{"formula": "V3B2 (100) contact on BaSb2O6 (11-20)", "xc": "r²SCAN+rVV10 with HSE06 band edges", "remark": "this method failed a lab check: a barrier's change between two metals on one substrate", "Schottky barrier Φn [eV]": 0.233, "Schottky barrier Φp [eV]": 4.63}
{"formula": "tetragonal YSi2 (101) contact on hexagonal GaN (11-20)", "xc": "r²SCAN+rVV10 with HSE06 band edges", "remark": "this method failed a lab check: a barrier's change between two metals on one substrate", "Schottky barrier Φn [eV]": 0.897, "Schottky barrier Φp [eV]": 2.30}
{"formula": "Im-3m W(110) on Pnma MoO3(100)", "xc": "r²SCAN+rVV10", "shortest interfacial contact distance [Å]": 1.88, "dipole-induced potential shift at the interface [eV]": -1.52}
{"formula": "rock salt PaN", "xc": "r²SCAN", "K0 [GPa]": 234}
{"formula": "ThIn3", "sg": "Pm-3m", "case": "partner: Al(111)", "xc": "r²SCAN+rVV10", "r2SCAN+rVV10 work of adhesion Wad with Al(111) [J/m²]": 1.65, "Wad/W_coh with Al(111) (r²SCAN+rVV10)": 0.75, "r2SCAN+rVV10 interfacial energy with Al(111) [J/m²]": 0.45}
{"formula": "tetragonal Sr3Cd2Sb2F4", "sg": "I4/mmm, No. 139", "xc": "HSE06 with spin-orbit coupling where it matters, at 300 K", "HSE06 hole DOS mass [m_e]": 0.83}
{"formula": "Al (111)/GaF3 (0001)", "xc": "r²SCAN+rVV10", "shortest interfacial contact distance [Å]": 1.72}
{"formula": "rhombohedral NH4NaLi2Lu3Be2F17", "sg": "R3, No. 146", "xc": "r²SCAN", "calculated density [g/cm^3]": 4.87, "E_compound − E_competing phases [meV per atom]": 72, "crystal binding energy relative to isolated atoms [eV per atom]": 5.02}
{"formula": "InAs0.9375P0.0625/In0.5Al0.5As heterojunction on InP(001)", "xc": "HSE06+SOC", "barrier height for electrons going from InAs0.9375P0.0625 to In0.5Al0.5As [eV]": 0.660, "barrier height for holes going from InAs0.9375P0.0625 to In0.5Al0.5As [eV]": 0.381, "theoretical band gap of InAs0.9375P0.0625 [eV]": 0.388, "theoretical band gap of In0.5Al0.5As [eV]": 1.43}
{"formula": "antiperovskite Ca3SnO", "xc": "r²SCAN", "volume per atom [A^3/atom]": 22.4, "experiment": "volume = 22.59 Å³/atom (diffraction)"}
{"formula": "SrBi2Ta2O9 (100)/cubic C (100), coincidence cell 2", "xc": "r²SCAN+rVV10", "shortest interfacial contact distance [Å]": 1.23}
{"formula": "GaS (0001)/HfS2 (0001)", "xc": "r²SCAN+rVV10", "work of separation (WoS) [J/m²]": 0.283, "shortest interfacial contact distance [Å]": 3.72, "dipole-induced potential shift at the interface [eV]": 0.00172}